Computed values

When FrAu$_2$CuSe$_2$ (space group C2/m, monoclinic) (-1% uniaxial deformation along [010]) is calculated with r2SCAN, the lowest optical phonon at the zone centre (negative if imaginary) is 35.08 cm⁻¹, the mean electronic relative permittivity is 5.330 and the long-wavelength refractive index (mean over directions) is 2.309.
When SnSe$_3$ (space group P4/mmm, tetragonal) is calculated with PBEsol, the computed band gap is 0.00 eV.
We ran HSE06 on Sc3GeC (space group Pm-3m) and found that its volume is 17.4 Å³ per atom.
We ran DD-r²SCANH on GaAl$_2$N$_3$ (space group Imm2, orthorhombic) (-0.75% uniaxial deformation along [001]) and found that its computed band gap is 5.32 eV. When GaAl2N3 (alloy, P63mc) is measured, the band gap is 4.87 eV (film, optical transmittance and reflectance).
When dialuminum trisulfide (space group I4$_1$md, tetragonal) is calculated with PBEsol (remark: doubtful: two programs disagree under PBEsol), the mean lattice thermal conductivity at 300 K is 5.189 W/(m K), the lattice thermal conductivity across the c axis at 300 K is 5.356 W/(m K) and the mean lattice thermal conductivity at 300 K with a single isotope of each element is 5.209 W/(m K).
We ran r2SCAN on AgLiHgSiS$_4$ (space group I$\bar{4}$, tetragonal) and found that its mean electron mass is 0.26 electron masses.
When InGa3N4 (space group R3m) is calculated with r2SCAN (remark: doubtful), the lattice thermal conductivity along the c axis at 300 K is 42.03 W/(m K). Measurements on In0.25Ga0.75N (alloy, P63mc) find a thermal conductivity of 2.8 W/(m K) (film, 608 nm, 295 K, time-domain thermoreflectance).
When LuScSe$_2$BrCl (space group Pmm2, orthorhombic) is calculated with r²SCAN+D3(BJ) (remark: without LO-TO splitting), the top optical phonon is 297 cm⁻¹.
When MgSnN2 (space group I-42d) (+2% uniaxial strain along [100]) is calculated with r2SCAN, the lattice constant c is 9.491 Å, the density is 5.068 g/cm³, the mean distance to the nearest neighbour is 2.083 Å, the shortest distance from N to its first shell of neighbours is 2.078 Å, the longest distance from N to its first shell of neighbours is 2.099 Å and the mean transverse strain is -0.733 %.
When Si5GeSn4 (space group I-4m2) is calculated with PBEsol0+SOC, the volume is 25.3 Å³ per atom.
When Sr$_2$Au (space group Fm$\bar{3}$m, cubic) is calculated with SevenNet-0 (machine-learned potential), the energy of formation is -0.58 eV per atom.
We ran r2SCAN on LaLu3Ag4O4 (space group I4mm) and found that its volume is 18.3 Å³ per atom.
When BaLaPd$_6$Au$_4$ (space group Immm, orthorhombic) is calculated with PBEsol, the bulk modulus is 130 GPa.
When Nb$_{10}$MnRe (space group I4/mmm, tetragonal) is calculated with r²SCAN+rVV10, the density of states within about 0.4 eV of the Fermi level is 0.912 states/eV per atom and the energy of mixing from Nb5Mn and Nb5Re in the P4/mmm structure is 4.310 meV/atom.
We ran LDA on half-Heusler titanium cobalt antimonide (space group F$\bar{4}$3m, cubic) and found that its computed band gap is 1.10 eV.
When LaNi2Ga2 (space group I4/mmm) is calculated with PBEsol+SOC, the density of states within about 0.2 eV of the Fermi level is 0.856 states/eV per atom.
When CsMgSb (space group P4/nmm) is calculated with SCAN, the computed band gap is 1.15 eV.
When In2AlGaSe4 (space group P1) (-0.8% biaxial strain in the (001) plane) is calculated with PBEsol, the volume is 25.6 Å³ per atom.
We ran PBEsol on Pb5STe4 (space group R-3m) and found that its elastic Debye temperature is 190.9 K.
When LaCO$_3$F (space group P$\bar{6}$2m, hexagonal) (+1.2% shear, axes [0001] and [11$\bar{2}$0]) is calculated with r²SCAN+D4, the mean electronic relative permittivity is 3.103 and the long-wavelength refractive index (mean over directions) is 1.762.
We ran MACE-MPA-0 (machine-learned potential) on BaCa$_2$O$_3$ (space group Immm, orthorhombic) and found that its lowest optical phonon at the zone centre (negative if imaginary) is -94.66 cm⁻¹.
When Sn$_3$TiS$_2$Se$_3$ (space group P3m1, trigonal) is calculated with PBEsol+DMFT, the largest lasting moment of a d shell in the paramagnet is 0.463 μB, the largest instantaneous moment of a d shell is 1.654 μB and the mass enhancement of the quasiparticles is 1.325.
When W$_5$Cu (space group P4/mmm, tetragonal) (constrained to the Nb$_5$Cu lattice) is calculated with r2SCAN, the density of states within about 0.2 eV of the Fermi level is 0.576 states/eV per atom, the Drude plasma energy (mean over directions) is 3.592 eV, the Drude plasma energy (in the basal plane) is 3.459 eV, the Drude plasma energy (along c) is 3.845 eV, the resistivity times mean free path, ρλ (mean over directions) is 15.97 10⁻¹⁶ Ω m² and the resistivity times mean free path, ρλ (in the basal plane) is 17.66 10⁻¹⁶ Ω m².
We ran HSE06 on BaSrBiAsO$_6$ (space group R3, rhombohedral) and found that its volume is 14.0 Å³ per atom.